{"compound": "orthorhombic AgGaO2", "space_group": "Pna21", "system": "Pb at the Ga position (Pb_{Ga}), 1 out of 8", "method": "HSE06 hybrid DFT", "calculated largest Eg near the Fermi energy [eV]": 1.421, "calculated HOMO-LUMO gap [eV]": 0.000, "experimental value": "undoped AgGaO2 (Pna21): band gap = 2.2 eV (powder)"}
{"compound": "orthorhombic NiGaAlO4", "space_group": "Imma", "system": "neutral Ga on the Ni site (Ga_{Ni}), pure-element reservoirs, 28-atom supercell", "method": "r2SCAN meta-GGA", "remark": "not the ground state", "E_f [eV]": 0.45}
{"compound": "cubic KHgTlTe", "space_group": "F-43m", "system": "Bi at the Te position (Bi_{Te}), 1 out of 8", "method": "DFT-LDA", "total magnetization of the cell [μB]": 0.983, "highest spin magnetic moment among all atomic sites [μB]": 0.437}
{"compound": "Ti3Ir2NiIn2Al", "system": "(010) film, about 13 Å thick (on the ordered crystal's own axes), with Ga for the outermost In", "method": "DFT (PBEsol)", "near-Fermi-level density of states (DOS, window half-width ≈ 0.2 eV) [states/eV per atom]": 0.738}
{"compound": "rhombohedral La3MnFeSb3O14", "space_group": "R-3m", "method": "SevenNet-0 (machine-learned potential)", "bulk modulus [GPa]": 144}
{"compound": "rhombohedral Sc2BiS", "space_group": "R-3m", "system": "Cl at the S position (Cl_{S}), 1 out of 7", "method": "HSE06 hybrid DFT", "substitution energy [eV]": 1.48}
{"compound": "orthorhombic W3SeS", "space_group": "Cmcm", "method": "HSE06 hybrid DFT", "remark": "doubtful: it includes the strain energy of another functional's geometry", "ΔH_mix relative to W3S2 (I4/mmm) and W3Se2 (I4/mmm) [meV atom⁻¹]": 13.72}
{"compound": "ScHfCu", "space_group": "I4mm", "system": "(110) surface, 11.1 Å film", "method": "PET-MAD-S 1.6 (machine-learned potential)", "surface energy σ [J m-2]": 1.59}